Formula  Space group  Case  Functional  Remark  Result  experiment
monoclinic Bi2TeSe2  C2/m, no. 12  -  GFN1-xTB (tight binding)  -  highest phonon frequency at q = 0 for the cell used in the calculation 195.3 cm^-1; formation energy referenced to the R-3m phases of Bi2Te3 and Bi2Se3 -7.388 meV atom⁻¹  -
Ba2V2O7  C2/m  -  PET-MAD-S 1.6 (machine-learned potential)  -  highest phonon frequency at q = 0 for the cell used in the calculation 891.8 cm^-1  -
tetragonal ZrTiGe  P4/nmm, no. 129  -  PET-OMAD-S (machine-learned potential)  -  highest phonon frequency at q = 0 for the cell used in the calculation 302.4 cm^-1  -
Tl3VSe4  I-43m  -  r²SCAN  -  highest phonon frequency at q = 0 for the cell used in the calculation 374.4 cm^-1  -
orthorhombic LuScS2BrCl  Pmm2, no. 25  -  optB88-vdW  -  highest phonon frequency at q = 0 for the cell used in the calculation 353.1 cm^-1; formation energy referenced to the Pmm2 phases of LuScS2Br2 and LuScS2Cl2 6.399 meV atom⁻¹  -
monoclinic SrLaF5  C2/c, no. 15  -  r²SCAN  -  highest phonon frequency at q = 0 for the cell used in the calculation 424.9 cm^-1  -
monoclinic ordered Cs0.5Rb0.5KAuP  Pm, no. 6  -  HSE06  -  highest phonon frequency at q = 0 for the cell used in the calculation 306.2 cm^-1; formation energy referenced to the P21/m phases of RbKAuP and CsKAuP 3.325 meV atom⁻¹  -
monoclinic SbP3S2Se4  Cm, no. 8  -  MACE-MPA-0+D3(BJ) (machine-learned potential)  -  highest phonon frequency at q = 0 for the cell used in the calculation 372.1 cm^-1  -
orthorhombic Cu2SO  Fmmm, no. 69  -  MACE-MPA-0 (machine-learned potential)  -  highest phonon frequency at q = 0 for the cell used in the calculation 391.5 cm^-1  -
monoclinic Nb4Co5Ir3  P2/m, no. 10  -  r²SCAN  doubtful  highest phonon frequency at q = 0 for the cell used in the calculation 345.4 cm^-1  -
monoclinic SrGa  C2/m, no. 12  -  r²SCAN  -  highest phonon frequency at q = 0 for the cell used in the calculation 227.9 cm^-1  -
monoclinic ordered PbSnTe1.5Se0.5  Cm, no. 8  -  r²SCAN  -  highest phonon frequency at q = 0 for the cell used in the calculation 123.2 cm^-1  -
monoclinic Ta3Nb3As3SbP2  C2, no. 5  -  r²SCAN  -  highest phonon frequency at q = 0 for the cell used in the calculation 357.4 cm^-1; formation energy referenced to the Imm2 phases of TaNbAsP and TaNbAsSb 44.23 meV atom⁻¹  -
tetragonal NaMnSb  P4/nmm, no. 129  uniaxial strain ε = -1.5% along [100]  GGA-PBEsol  -  highest phonon frequency at q = 0 for the cell used in the calculation 204.5 cm^-1; largest local magnetic moment (spin contribution) 3.876 μB; strain energy per atom 0.873 meV atom⁻¹; longitudinal stress in uniaxial tension (+) or compression (−) -0.746 GPa  unstrained NaMnSb (P4/nmm): ordered moment = 4.08 μB (for Mn, at 24 K, by neutron diffraction)
rhombohedral BaZrO3  R-3c, no. 167  -  HSE06  doubtful  highest phonon frequency at q = 0 for the cell used in the calculation 811.9 cm^-1  -
triclinic Ru3As2P10  P1, no. 1  -  r²SCAN  -  highest phonon frequency at q = 0 for the cell used in the calculation 509.9 cm^-1; formation energy referenced to the P-1 phases of RuP4 and RuAs4 19.27 meV atom⁻¹  -
orthorhombic ordered In0.5Al0.5P0.25Sb0.75  Pmm2, no. 25  -  r²SCAN  -  highest phonon frequency at q = 0 for the cell used in the calculation 383.6 cm^-1  -
trigonal Ba2CaSrNb2O9  P-3m1, no. 164  -  HSE06  -  highest phonon frequency at q = 0 for the cell used in the calculation 850.7 cm^-1  -
Zr2Rh2AsP  P-4m2  -  GGA-PBEsol  -  highest phonon frequency at q = 0 for the cell used in the calculation 294.2 cm^-1; formation energy referenced to the F-43m phases of ZrRhAs and ZrRhP 4.482 meV atom⁻¹  -
monoclinic CdSe  C2/m, no. 12  -  PET-OMAD-S (machine-learned potential)  -  highest phonon frequency at q = 0 for the cell used in the calculation 156.6 cm^-1  -
Ag4Cd2Si2SeS7  Pm  -  HSE06  -  highest phonon frequency at q = 0 for the cell used in the calculation 518.1 cm^-1; formation energy referenced to the Pmn21 phases of Ag2CdSiS4 and Ag2CdSiSe4 3.446 meV atom⁻¹  -
monoclinic InGe2  C2/m, no. 12  -  MACE-MPA-0 (machine-learned potential)  -  highest phonon frequency at q = 0 for the cell used in the calculation 126.4 cm^-1  -
wurtzite InAs  P6_3mc, no. 186  -  MACE-MPA-0 (machine-learned potential)  -  highest phonon frequency at q = 0 for the cell used in the calculation 215.5 cm^-1  -
orthorhombic Mg4SO3  Amm2, no. 38  -  GGA-PBEsol  -  highest phonon frequency at q = 0 for the cell used in the calculation 582.4 cm^-1; formation energy referenced to the P42/mnm phases of MgS and MgO 109.8 meV atom⁻¹  -